formula; symmetry; system; theory; remark; result; measured
Pt2Mo-type VNi₂; Immm, orthorhombic; -0.8% (001) biaxial strain; DFT (LDA); -; computed band gap 0.00 eV; -
HfNbMo₂C₄; Pmm2, orthorhombic; -; SOGGA11; -; computed band gap 0.00 eV; -
SrMn₂C₂; I4/mmm, tetragonal; -; MACE-MPA-0 (machine-learned potential); -; "shear modulus (Hill average) 46.62 GPa; Young's modulus (Hill average) 123.4 GPa; elastic constant C11 220.8 GPa; elastic constant C12 85.84 GPa; elastic constant C13 68.72 GPa; elastic constant C33 171.4 GPa"; -
NbFe₄Au; F4̄3m, cubic; in the unit cell of ZrFe₄Au; r2SCAN+rVV10; -; "density of states within about 0.2 eV of the Fermi level 0.827 states/eV per atom; spin polarisation near the Fermi level -39.63 %; largest spin moment on one atom 2.712 μB"; -
Ag₂ZnPbTe₄; I4̄2m, tetragonal; -; DFT-PBEsol; -; volume 32.0 Å³/atom; -
Ta4C3Si; Pmm2; -; MS-PBEl; -; volume 12.9 Å³/atom; -
ordered SrZr₀.₅Ti₀.₅O₃; C2/m, monoclinic; -; DFT-PBEsol; -; static permittivity 80.1; -
MgPb5ZnTe7; R3m; -; r2SCAN+rVV10; -; energy of formation -0.37 eV/atom; -
In4Sn2TeS; I-4; on the lattice of Ga4Sn2TeS; DFT-PBEsol; without LO-TO splitting; top optical phonon 316 cm-1; -
LiNbO3-type ZnSnO₃; R3c, rhombohedral; (112̄0) plane strained biaxially by +3%, remaining dimensions unchanged; rigid-ion Morse (force field); -; "energy relative to the unstrained cell 23.91 meV/atom; mean in-plane stress, positive in tension 10.68 GPa"; -
ordered Cd₀.₈Hg₀.₂Te; R3m, rhombohedral; shear strain of +4.5% between the [112̄0] and [0001] directions; Stillinger-Weber (force field); -; "energy relative to the unstrained cell 3.632 meV/atom; shear stress 0.759 GPa"; -
CaLaAsTe; R3m, rhombohedral; -; DFT (LDA); -; computed band gap 0.60 eV; -
HfSnO₄; I4̄m2, tetragonal; -0.8% (110) biaxial strain; DFT-r2SCAN; -; "lowest optical phonon at the zone centre (negative if imaginary) 130.8 cm⁻¹; mean lattice thermal conductivity at 300 K 22.12 W/(m K); lattice thermal conductivity across the c axis at 300 K 26.91 W/(m K); lattice thermal conductivity along the c axis at 300 K 12.55 W/(m K); mean lattice thermal conductivity at 300 K with a single isotope of each element 22.42 W/(m K)"; -
Ti₂CuPd₅; I4/mmm, tetragonal; -2.4% (001) biaxial strain; PBEsol+DMFT; -; "largest lasting moment of a d shell in the paramagnet 0.494 μB; largest instantaneous moment of a d shell 1.653 μB; mass enhancement of the quasiparticles 1.381"; -
Cu2CdSnSTe3; Cm; at 1.5 GPa; DFT-r2SCAN; -; computed band gap 0.21 eV; -
ordered ZrS₀.₅SeTe₀.₅; Pm, monoclinic; ε_[001] = +2.4%, uniaxial; DFT (LDA); -; "density of states within about 0.2 eV of the Fermi level 0.188 states/eV per atom; energy relative to the unstrained cell 3.847 meV/atom; uniaxial stress, positive in tension 2.265 GPa"; -
ZrGeO₄; Cmmm, orthorhombic; at 2 GPa; rigid-ion Morse (force field); -; volume 11.0 Å³/atom; ZrGeO4 (I41/a) at ambient pressure: volume = 10.41 Å³/atom (diffraction)
YZrCu; P4/nmm, tetragonal; -; DFT-PBEsol; -; volume 21.7 Å³/atom; -
ordered RbIBr₀.₅Cl₀.₅; Cm, monoclinic; shear strain of +3.38% between the [001] and [010] directions; DFT-r2SCAN; -; "mean distance to the nearest neighbour 3.073 Å; shortest distance from Rb to its first shell of neighbours 3.307 Å; longest distance from Rb to its first shell of neighbours 3.895 Å"; -
Li₄SrN₂; I4₁/amd, tetragonal; -; DFT-PBEsol; -; energy of formation -0.51 eV/atom; -
Ta₂CrRu; P4/mmm, tetragonal; -; SCAN; -; "density of states within about 0.2 eV of the Fermi level 0.287 states/eV per atom; mean Fermi velocity 4.522 10⁵ m/s"; -
RbAlSiO₄; I4̄, tetragonal; -; PET-MAD-S 1.6 (machine-learned potential); -; lowest optical phonon at the zone centre (negative if imaginary) 46.50 cm⁻¹; -
SrCoSi; P4/nmm; -; HISS+SOC; -; volume 22.6 Å³/atom; -
In₃Al₄P₇; R3m, rhombohedral; in the unit cell of In₃Al₄As₇; PET-OMat-S (machine-learned potential); -; lowest optical phonon at the zone centre (negative if imaginary) 38.48 cm⁻¹; -